ordered In0.5Ga0.5Te [I-42d] was studied in r²SCAN+rVV10, where its cell volume per atom equals 32.4 Å³ per atom.
Within r²SCAN+rVV10, HgMo2Te4 [R-3m] is found to have a cell volume per atom of 26.3 Å³ per atom.
Within r2SCAN, Pd4Ag3Hg [Pmmm] is found to have a cell volume per atom of 16.4 Å³ per atom.
CdZnGa3As3S2 [Cm] was studied in r2SCAN, where its cell volume per atom equals 22.6 Å³ per atom.
Mn3Ti2SnO12 [Cmm2] was studied in r²SCANh, where its cell volume per atom equals 10.0 Å³ per atom.
LiBa6ScTe4S6 [P-3] was studied in r²SCAN+rVV10, where its cell volume per atom equals 30.1 Å³ per atom.
Within r²SCAN+rVV10, Cu2BC4NI2 [C2] is found to have a cell volume per atom of 16.8 Å³ per atom.
marcasite-type ruthenium diphosphide [Pnnm] was studied in r2SCAN, where its cell volume per atom equals 14.6 Å³ per atom. As measured, it has a volume of 14.42 Å³/atom (diffraction).